First-principles data

We ran r²SCAN+SOC on Ge2Si3C2 in #160 (at 4 GPa) and found that its mean density of states in a window of roughly ±0.4 eV centred on E_F is 0.136 states/eV per atom. When TiV3NiZn in #139 is calculated with HSEsol, the mean density of states in a window of roughly ±0.4 eV centred on E_F is 0.596 states/eV per atom. We ran HSE06 hybrid DFT on BaLaAu2Sn2 in #12 and found that its mean density of states in a window of roughly ±0.4 eV centred on E_F is 0.356 states/eV per atom. When La2Al2Se in #12 is calculated with r2SCAN meta-GGA, the mean density of states in a window of roughly ±0.4 eV centred on E_F is 0.403 states/eV per atom. When ZrTa3Si3GeTe4 in #8 is calculated with HSE12s, the mean density of states in a window of roughly ±0.4 eV centred on E_F is 0.318 states/eV per atom. When CdPbGeO4 in #26 (+1.6% biaxial strain in the (100) plane, other dimensions held) is calculated with DFT-LDA, the mean density of states in a window of roughly ±0.4 eV centred on E_F is 0.141 states/eV per atom. We ran rVV10+SOC on Sn3VS7Te in P3m1 (on the lattice of Sn3ZrS7Te) and found that its mean density of states in a window of roughly ±0.4 eV centred on E_F is 0.285 states/eV per atom, its maximum local spin moment is 1.410 μ_B and its maximum on-site orbital magnetic moment (absolute value) is 0.028 μ_B. When rock-salt ScS is calculated with r2SCAN meta-GGA, the mean density of states in a window of roughly ±0.4 eV centred on E_F is 0.529 states/eV per atom. When HfTa2Pt2S10 in #12 (+1.5% biaxial strain in the (100) plane, other dimensions held) is calculated with rVV10, the mean density of states in a window of roughly ±0.4 eV centred on E_F is 0.347 states/eV per atom, the strain energy per atom is 4.783 meV per atom and the direction-averaged in-plane stress σ_ip (positive for tension) is 2.333 GPa. When VAu4 in #12 is calculated with r²SCAN+SOC, the mean density of states in a window of roughly ±0.4 eV centred on E_F is 0.493 states/eV per atom, the maximum local spin moment is 2.252 μ_B and the maximum on-site orbital magnetic moment (absolute value) is 0.033 μ_B. Experimentally, VAu4 (I4/m) has an ordered moment of 1 μB (for V, pulsed-field magnetization). We ran vdW-DF-cx on Nb3Rh in Pm-3n and found that its mean density of states in a window of roughly ±0.4 eV centred on E_F is 0.934 states/eV per atom. We ran r2SCAN meta-GGA on Y3Zn2Al in #12 and found that its mean density of states in a window of roughly ±0.4 eV centred on E_F is 0.684 states/eV per atom and its maximum zone-centre phonon frequency ω_max of the modelled cell is 263.7 cm^-1. We ran MS-B86bl on ScCo3Al4 in Im-3m and found that its mean density of states in a window of roughly ±0.4 eV centred on E_F is 0.688 states/eV per atom, its DOS spin polarization near E_F is 13.38 % and its maximum local spin moment is 0.643 μ_B. We ran optB88-vdW on Nb2Ni4Al3Ge3 in #139 (at 20 GPa) and found that its mean density of states in a window of roughly ±0.4 eV centred on E_F is 0.323 states/eV per atom. We ran DFT (PBEsol) on GeNb2SiSb2 in #115 and found that its mean density of states in a window of roughly ±0.4 eV centred on E_F is 0.234 states/eV per atom. When WSi5C6 in #21 is calculated with BLYP, the mean density of states in a window of roughly ±0.4 eV centred on E_F is 0.393 states/eV per atom.